Within DFT-PBEsol, CaRhCoP2 in I-4m2 is found to have a bulk modulus of 130 GPa.

W2TaAl in P42/mmc, #131 was studied in EAM (force field), where its bulk modulus equals 237 GPa.

Within DFT-PBEsol, PdNiSi in P42/mmc, #131 is found to have a bulk modulus of 183 GPa.

Mg3La in Fm-3m was studied in PET-OMAD-S (machine-learned potential), where its bulk modulus equals 35 GPa.

Within DFT-PBEsol, Zr4SiC2S in P-6m2 is found to have a bulk modulus of 170 GPa.

Within DFT-PBEsol, AgYSSe in R3m, #160 is found to have a bulk modulus of 73 GPa.

Within PET-OMAD-S (machine-learned potential), Y2PdRh in P4/mmm, #123 is found to have a bulk modulus of 100 GPa.

Zr2N2O in I4/mmm, #139 was studied in PET-OMAD-S (machine-learned potential), where its bulk modulus equals 152 GPa.

Within PET-OMAD-S (machine-learned potential), ordered Ga0.2Al0.8As0.4Sb0.6 in I-4m2, #119 is found to have a bulk modulus of 54 GPa.

Within PET-OMAD-S (machine-learned potential), ordered W0.5Mo0.5Ru in P4/mmm, #123 is found to have a bulk modulus of 301 GPa.

WNi6Sn in P4/mmm, #123 was studied in hybrid DFT (HSE06), where its bulk modulus equals 208 GPa.

low cristobalite (silicon dioxide) was studied in PET-OMAD-S (machine-learned potential), where its bulk modulus equals 11 GPa. Measurements on it find a bulk modulus of 16.4 GPa (Hill average of Brillouin-scattering elastic constants).